First-principles data

ScNbO4 in C2/m / HISS / volume 13.5 Å³/atom
Ga2Al2As3Sb in C2, -3% biaxial strain in the (001) plane / optB86b-vdW / volume 23.8 Å³/atom
ZnCuAg4 in C2/m / PBEsol / volume 15.3 Å³/atom
orthorhombic AgNCO in Cmcm, (100) in-plane biaxial strain of +1% / r²SCAN+D3(BJ) / volume 14.6 Å³/atom
A15 tungsten, (001) in-plane biaxial strain of +1.5% / mBEEF / volume 16.0 Å³/atom; vs experimental value: unstrained W (Pm-3n): volume = 16.42 Å³/atom (diffraction)
chalcopyrite zinc silicon nitride, external pressure of 2.5 GPa / PBEsol / volume 10.1 Å³/atom
LiAgGa2S4 in I-42m, +1.2% biaxial strain in the (001) plane / LDA / volume 19.9 Å³/atom
TiWAl in Fmm2 / LDA / volume 15.3 Å³/atom
tetragonal PdNaCsH₂ in I4mm / r²SCAN+D3(BJ)-ATM / volume 21.8 Å³/atom
Cd2STe in Pmn21 / SCAN+rVV10 / volume 29.3 Å³/atom
MgSc2Pd3 in P4/mmm, at 10 GPa / AM05 / volume 15.7 Å³/atom
Fe8B3C in P422 / PBEsol / volume 8.5 Å³/atom
Mg2C3 in Pnnm / PET-MAD-S 1.6 (machine-learned potential) / volume 12.6 Å³/atom
YCoC2 in Amm2 / OFR2 / volume 11.8 Å³/atom
TiSi3C4 in Pmm2, +0.5% biaxial strain in the (001) plane / MS1 / volume 11.2 Å³/atom
Pb3SeTe2 in Immm, -1% biaxial strain in the (001) plane / HSE06 / volume 32.4 Å³/atom